Simulation summary

[HSE06+D3] CO2 (P42/mnm, No. 136), P = 2 GPa: mean atomic volume = 12.9 Å³ per atom [observed: CO2 (Pa-3) at ambient pressure: volume = 14.82 Å³/atom (150 K, diffraction)]
[r2SCAN] La4Ge2SSe (P2/m, No. 10): mean atomic volume = 29.4 Å³ per atom
[r²SCAN+D3(BJ)] AgS2TaO7 (Cmcm), -1.6% biaxial strain in the (100) plane: mean atomic volume = 13.4 Å³ per atom
[PBEsol] TiFe4Si3 (P4/mmm, No. 123), -2% biaxial strain parallel to (001): mean atomic volume = 10.4 Å³ per atom
[MS2] NiAs-type ScTe, uniaxial strain ε = -0.8% along [11-20]: mean atomic volume = 25.1 Å³ per atom
[r2SCAN] Cd2ZnCo2La4 (Pm, No. 6), +1.5% biaxial strain parallel to (001): mean atomic volume = 25.2 Å³ per atom
[MS0] Zn4PbSe5 (I-4m2, No. 119): mean atomic volume = 25.5 Å³ per atom
[HSE06] Mo2Ca2NO5 (P4/mmm, No. 123): mean atomic volume = 11.9 Å³ per atom
[rev-vdW-DF2] LuSe3 (Cmcm): mean atomic volume = 22.4 Å³ per atom
[r²SCAN+rVV10] ScSb3Se6 (R-3m, No. 166), ordered, space group R3m, 0% unlike pairs: mean atomic volume = 26.5 Å³ per atom
[SevenNet-l3i5 (machine-learned potential)] TiSi2O6 (C2, No. 5): mean atomic volume = 15.5 Å³ per atom
[r²SCAN+rVV10] PtSnZrS6 (P3m1, No. 156): mean atomic volume = 21.5 Å³ per atom
[PBEsol] InCu2TlCl6 (R-3, No. 148), uniaxial strain ε = -2.25% along [11-20]: mean atomic volume = 26.9 Å³ per atom
[rev-vdW-DF2] P2Se (P-3m1): mean atomic volume = 19.4 Å³ per atom
[PBEsol] RbMnP (P4/nmm): mean atomic volume = 26.6 Å³ per atom
[rev-vdW-DF2] Ga2IBr (C2/m), -0.8% biaxial strain in the (001) plane: mean atomic volume = 34.6 Å³ per atom
[WC] ZnLa3O (Pm-3m, No. 221): mean atomic volume = 24.4 Å³ per atom
[PBEsol] CuAl2PSe2 (I-4m2): mean atomic volume = 21.0 Å³ per atom
[LDA] CuBa2O3 (Immm, No. 71), +3.6% biaxial strain parallel to (001): mean atomic volume = 17.0 Å³ per atom
[r²SCAN+rVV10] Pt5Mg2P2 (P4/mmm, No. 123): mean atomic volume = 15.3 Å³ per atom
[HSE06] PtCuNb16 (Cmmm, No. 65): mean atomic volume = 17.3 Å³ per atom
[SG4] Al2Te3 (I41md, No. 109), uniaxial strain ε = +1.2% along [110]: mean atomic volume = 34.2 Å³ per atom
[PET-OMat-S (machine-learned potential)] AlTi3C2 MAX phase: mean atomic volume = 12.8 Å³ per atom
[MS1] CuRbF6 (R-3, No. 148): mean atomic volume = 15.5 Å³ per atom